Simulation summary

compound; symmetry; case; theory; result; experiment
triclinic Ru3As2P10; P1; -; DFT-HSE06; mean atomic volume 16 A^3/atom; -
orthorhombic La6SnPbO4; Cmmm; -; DFT-HSE06; enthalpy of formation -2.3 eV/atom; -
CsSrH2F; P4/mmm; +1% biaxial strain in the (001) plane; OFR2; mean atomic volume 22 A^3/atom; -
tetragonal In4AsSb3; P-4m2; -; DFT-PBEsol; "Hill shear modulus 20.85 GPa; Young's modulus E in the Hill approximation 54.27 GPa; single-crystal elastic constant C11 76.91 GPa; single-crystal elastic constant C12 24.04 GPa; single-crystal elastic constant C13 36.02 GPa; single-crystal elastic constant C33 63.24 GPa"; -
orthorhombic Ti3GaC; Cmcm; -2.4% uniaxial strain along [001], other dimensions held; DFT-r2SCAN; "⟨dNN⟩ 2.214 Å; minimum first-shell distance around Ti 2.100 Å; maximum distance from Ti to its first-shell neighbors 2.104 Å"; -
tetragonal Cs5AuCl4; I4/mmm; -; DFT-PBEsol; mean atomic volume 42 A^3/atom; -
orthorhombic YCuSnSe3; Ama2; -; DFT-r2SCAN; static dielectric constant ε0 21; -
tetragonal CeSnO4; P4/mmm; -1.5% biaxial strain in the (001) plane; SevenNet-l3i5 (machine-learned potential); "E_strain 7.584 meV per atom; mean in-plane stress σ∥ (positive = tensile) -6.482 GPa"; -
hexagonal HfNb5N6; P-6m2; -; MACE-MPA-0 (machine-learned potential); enthalpy of formation -1.2 eV/atom; -
trigonal ScInGa2N4; P3m1; at 4.5 GPa; DFT-r2SCAN; relative volume variation -2.599 %; -
6H-ZnS; -; -; PBEsol+D3; mean atomic volume 19 A^3/atom; ZnS (8-layer polytype, P63mc): volume = 19.71 Å³/atom (diffraction)
tetragonal LaIn3; I4/mmm; -; MACE-MPA-0 (machine-learned potential); mean atomic volume 28 A^3/atom; -